Computed values

Experiment gives unstrained ZrAs (P63/mmc) a resistivity of 393 μΩ cm (powder, 300 K, four-lead). r²SCAN gives TiP-type zirconium monoarsenide (+1.8% shear, axes [11-20] and [0001]) a bulk resistivity at room temperature of 37.5 uOhm cm.

GGA-PBEsol predicts that MgCdSc8Zr2 [I4/mmm] (-0.8% equibiaxial strain in (110)) has an atomic volume of 22.4 Å³ per atom.

MS-PBEl predicts that MgVGe [P4/nmm] (at 4 GPa) has a D(E) averaged from about 0.2 eV below to about 0.2 eV above E_F of 0.537 states/eV per atom.

SCAN predicts that MoCuAl2 [P4/mmm] has a net magnetization of 0.15 μB per atom.

GGA-PBEsol predicts that Ba2CdF6 [Immm] has a softest optical mode frequency at q = 0 (negative if unstable) of 48.82 1/cm, an ε_∞ (isotropic average) of 2.577 and a mean long-wavelength refractive index of 1.605.

HSE06+D3 predicts that TiSe2Br2 [C2/m] (cell parameters taken from ZrSe2Br2) has a ⟨d_NN⟩ of 2.482 Å and a ⟨d⟩ from the Ti site to its 8 NNs of 2.680 Å.

GGA-PBEsol predicts that Pb2CdSe2Te [P3m1] (remark: doubtful: the gap is so narrow that the bands may be inverted) has an electron effective mass m* of 0.20 m0.

PET-MAD-S 1.6 (machine-learned potential) predicts that Ba3SrCa4Sn4 [Pm] has a G_Hill of 17.63 GPa, an E_Hill of 44.25 GPa, a highest phonon frequency at q = 0 for the cell used in the calculation of 177.4 1/cm, an enthalpy of mixing ΔH_mix from the Pnma end members BaCaSn and SrCaSn of 2.292 meV per atom, a polycrystalline Poisson's ratio ν (Hill average) of 0.255 and a polycrystalline longitudinal elastic wave velocity v_l of 3.567 km s⁻¹.

HISS predicts that LaAu2GeSi [I4mm] has a D(E) averaged from about 0.2 eV below to about 0.2 eV above E_F of 0.217 states/eV per atom, a G_Hill of 57.70 GPa, an E_Hill of 147.9 GPa, a stiffness matrix element C11 of 188.9 GPa, a stiffness matrix element C12 of 51.07 GPa and a stiffness matrix element C13 of 89.14 GPa.

r²SCAN predicts that BaLaCu2Ge2 [P-3m1] has a D(E) averaged from about 0.2 eV below to about 0.2 eV above E_F of 0.465 states/eV per atom, a ħω_p (directional average) of 3.260 eV, a free-carrier plasma energy in the ab plane of 3.932 eV, a Drude ħω_p (c-axis component) of 0.988 eV, a ρ_0λ averaged over transport directions of 25.27 10⁻¹⁶ Ω m² and a ρ_0λ within the basal plane of 17.66 10⁻¹⁶ Ω m².

PET-OMat-S (machine-learned potential) gives LaNiB2 [Amm2] a bulk modulus K of 114 GPa.

mBEEF predicts that Na2TiTeO6 [Fm-3m] (remark: doubtful) has a hole effective mass (harmonic mean over directions) of 1.393 m0.